According to HSE, orthorhombic KLi2NbO4 (Ama2) has a calculated band gap of 6.05 eV.

According to HSE06 with spin-orbit coupling, trigonal I6Na2Te (P-31m) has a calculated band gap of 1.92 eV.

At the HSE level, monoclinic H2Si2CO3 (P2_1) shows a calculated band gap of 7.50 eV.

According to r2SCAN+rVV10, ArNiF4 (P21/c) has a calculated band gap of 0.00 eV.

At the r²SCAN level, hexagonal B2Hf4SnTe (P-6m2) shows a calculated band gap of 0.00 eV.

According to r²SCAN, rhombohedral K2NbO6Ta (R3m) has a calculated band gap of 2.64 eV. In experiments on KTa0.5Nb0.5O3 (alloy), the band gap is 3.6 eV.

At the GGA-PBE level, hexagonal Al3Gd2Ru (P6_3/mmc) shows a calculated band gap of 0.00 eV.

At the HSE06 with spin-orbit coupling level, tetragonal CuGa3Sc2 (I-42d) shows a calculated band gap of 0.00 eV.

According to HSE, tetragonal CuLi3O2 (P4_2/mnm) has a calculated band gap of 3.82 eV.

At the HSE level, hexagonal NaPZn (P-6m2) shows a calculated band gap of 1.21 eV.

According to HSE, orthorhombic AgAlO2 has a calculated band gap of 2.40 eV. Experimentally, AgAlO2 (Pna21) has a band gap of 2.83 eV.

According to HSE, tetragonal I6K2Te (P4_2/m) has a calculated band gap of 2.57 eV. In experiments on I6K2Te (P21/c), the optical gap is 1.38 eV (optical).

At the r²SCAN level, hexagonal C2LiNbSc2 (P6_3/mmc) shows a calculated band gap of 0.00 eV.

According to HSE, orthorhombic AuBaNSr (Cmcm) has a calculated band gap of 0.08 eV.

According to r²SCAN, cubic Eu3Ge4Ir4 (I-43m) has a calculated band gap of 0.00 eV.

At the HSEsol level, tetragonal GaNaS2 (I-42d) shows a calculated band gap of 3.78 eV.

At the GGA-PBE level, monoclinic BiO4Sb shows a calculated band gap of 2.39 eV.

According to r²SCAN, tetragonal Al2SiTm5 (I4/mcm) (remark: 4f levels left out) has a calculated band gap of 0.00 eV.

According to HSE, rhombohedral CoCuF6 (R-3) has a calculated band gap of 2.68 eV.

At the HSE level, Tl2HgSb2Te5 (Cm) shows a calculated band gap of 0.58 eV.

At the r2SCAN+rVV10 level, cubic Ba3InN (Pm-3m) shows a calculated band gap of 0.00 eV.

At the HSE level, Na3PbF6 (P21/c) shows a calculated band gap of 1.30 eV.

According to HSE, Ac3Au3Sb4 (I-43d) has a calculated band gap of 0.96 eV.

At the HSE level, triclinic Mg7S10Y2 (P-1) shows a calculated band gap of 3.09 eV.

According to r²SCAN, orthorhombic BaN2Ti (Cmce) has a calculated band gap of 1.61 eV.

According to HSE, monoclinic ordered BiI0.5Cl0.5 (C2/m) has a calculated band gap of 1.24 eV.

According to r²SCAN, orthorhombic Al2N2O2Si (Cmc2_1) has a calculated band gap of 3.33 eV. When Al2N2O2Si (beta-sialon, P63/m) is measured, the band gap is 5.0 eV (ceramic).

According to DD-r2SCANH with spin-orbit coupling, tetragonal CuGaGeS4 (I-4) has a calculated band gap of 3.26 eV.

At the evGW0 level, RbLi3TiO4 (P-1) shows a calculated band gap of 7.38 eV.

According to HSE, tetragonal HgK2SnTe4 (I-42m) has a calculated band gap of 1.10 eV.

According to HSE, Ga2Te5 (I4/m) has a calculated band gap of 1.56 eV. Measurements on Ga2Te5 (I4/m) find a smallest direct gap of 1.36 eV (film, optical absorption corrected for scattering).

According to r2SCAN+rVV10, tetragonal CuGaTe4Zn2 (I-4) has a calculated band gap of 0.98 eV.